First-principles data

Calculations on C₂HgN₂Se₂ in C2/m (P = 1 GPa) with SevenNet-0+D3(BJ) (machine-learned potential) (remark: doubtful: it relaxed to a cell whose proportions differ from the given one's by over 8%) yield a volume of 19.6 Å³ per atom.

With PBEsol+D3(BJ), we obtain for Cs4K2SbP in P-6m2 a formation energy of -0.37 eV per atom.

With rVV10, we obtain for Co₃Al₄ in I4/mmm ((001)-plane biaxial strain: +1.5%) a density of states within about 0.2 eV of the Fermi level of 0.534 states/eV per atom, a spin polarisation near the Fermi level of -13.48 %, a largest spin moment on one atom of 1.095 μB, a magnetocrystalline anisotropy (positive for an easy axis) of -0.102 meV/atom, a magnetocrystalline anisotropy per volume (positive for an easy axis) of -1.267 MJ/m³ and an orbital moment of the most magnetic element of 0.044 μB.

Calculations on Rh₂Ni₃ in I4/mmm with MN15-L yield a magnetic moment of 0.92 μB per atom.

Calculations on LiYbTe₂ in P4/mmm with r²SCAN yield an energy relative to the R-3m order of 102.4 meV/atom.

With r²SCAN, we obtain for Na₈Ba₂Bi₃Sb in Pm an electron effective mass of 0.10 electron masses.

Calculations on ilmenite-type ZnTiO₃ in R-3 ((0001)-plane biaxial strain: +3%) with HSE yield a volume of 10.7 Å³ per atom.

With r²SCAN+rVV10, we obtain for HfTiMo2Si4 in Pmm2 (at 3 GPa) a density of states within about 0.2 eV of the Fermi level of 0.409 states/eV per atom.

Calculations on Pb₄Sn₂Te₃Se₃ in C2/m with BEEF-vdW yield a volume of 32.9 Å³ per atom.

With optB88-vdW, we obtain for 4H-Ge a bulk modulus of 55 GPa. As measured, Ge (4-coordinated, Fd-3m) has a bulk modulus of 75 GPa.

With SCAN, we obtain for B₂PAs in P3m1 ((0001)-plane biaxial strain: -2.4%) a computed smallest direct gap of 2.673 eV.

Calculations on Ce₂Pt₄ZnAl₃ in P-4m2 (lattice fixed to that of Ce₂Pt₄ZnSn₃) with GGA-PBEsol yield a magnetic moment of 0.21 μB per atom.

Calculations on Sc₄Mn₂Fe₂Si₃Ge in Pm (biaxially strained by +3% in the (010) plane, cell otherwise fixed) with GGA-PBEsol yield a density of states within about 0.4 eV of the Fermi level of 0.790 states/eV per atom, a spin polarisation near the Fermi level of -8.03 %, a largest spin moment on one atom of 1.804 μB, an energy relative to the unstrained cell of 22.81 meV/atom and a mean in-plane stress, positive in tension of 7.646 GPa.

Calculations on La₂Fe₄RhB₄ in Fmmm with GGA-PBEsol yield a volume of 12.4 Å³ per atom.

Calculations on VCu₃ in P6₃/mmc with PBEsol+SOC yield a density of states within about 0.2 eV of the Fermi level of 0.928 states/eV per atom, a largest spin moment on one atom of 1.731 μB and a largest orbital moment on one atom, in size of 0.006 μB.

Calculations on δ-SnAu with GGA-PBEsol yield a volume of 22.5 Å³ per atom. Experimentally, it has a volume of 22.35 Å³/atom (diffraction).

Calculations on Mg₂BiI in P4/mmm with r²SCAN yield a density of states within about 0.2 eV of the Fermi level of 0.252 states/eV per atom, a mean Fermi velocity of 5.006 10⁵ m/s, an elastic constant C11 of 44.17 GPa, an elastic constant C12 of 44.54 GPa, an elastic constant C13 of 20.07 GPa and an elastic constant C33 of 82.19 GPa.

Calculations on MgAl₂SnO₆ in R3 with SCAN+rVV10 yield a computed band gap of 4.11 eV.

With SevenNet-l3i5 (machine-learned potential), we obtain for HfZrSn₂As₂ in I-4m2 a transverse speed of sound in a polycrystal of 1.825 km/s and an elastic Debye temperature of 222.1 K.

Calculations on Ba5Mg in Cmmm with HISS yield a transverse speed of sound in a polycrystal of 1.293 km/s and an elastic Debye temperature of 110.3 K.

With r²SCAN, we obtain for Hf4ZnC3 in P63/mmc a density of states within about 0.4 eV of the Fermi level of 0.277 states/eV per atom.

Calculations on Ga4PAsBiSb in Pm with PET-MAD-S 1.6 (machine-learned potential) yield a bulk modulus of 54 GPa.

Calculations on Cs2RbKCd4P4 in C2/m (+2% biaxial strain in the (010) plane) with HSE yield a computed band gap of 0.84 eV.

Calculations on W₂Mo₂CrN₅ in P3m1 (-0.75% uniaxial deformation along [0001]) with r²SCAN yield a volume of 9.8 Å³ per atom.

With r²SCAN, we obtain for CsOsF₆ in R-3m a bulk modulus of 18 GPa.

With GGA-PBEsol, we obtain for Pb7S3SeTe3 in R3m (-1.5% biaxial strain in the (10-10) plane) a volume of 28.6 Å³ per atom.

With r²SCAN, we obtain for TaPt₆Pb in Cmmm (P4/mmm-type ordering) a volume of 16.5 Å³ per atom.

With GGA-PBEsol, we obtain for FeRh2Ge in Fm-3m (on the lattice of FeCo2Ge) a mean distance to the nearest neighbour of 2.453 Å and a mean distance from the Rh site to its 8 nearest neighbours of 2.453 Å.

With r²SCAN, we obtain for Co₆TiSi₄ in P-6m2 (P = 2 GPa) a lattice constant a of 6.436 Å, a lattice constant c of 3.461 Å, a density of 6.873 g/cm³, a mean distance to the nearest neighbour of 2.267 Å, a shortest distance from Co to its first shell of neighbours of 2.205 Å and a longest distance from Co to its first shell of neighbours of 2.826 Å.

Calculations on Ti₂Ni₃Cu₃ in R32 with AM05 yield a volume of 11.9 Å³ per atom.

Calculations on Ti₄AgAl₅ in P4/mmm with r²SCAN yield a volume of 16.1 Å³ per atom.

Calculations on TiFe₄Ir in F-43m (UUDD spin arrangement) with LDA (VWN) yield a computed band gap of 0.00 eV.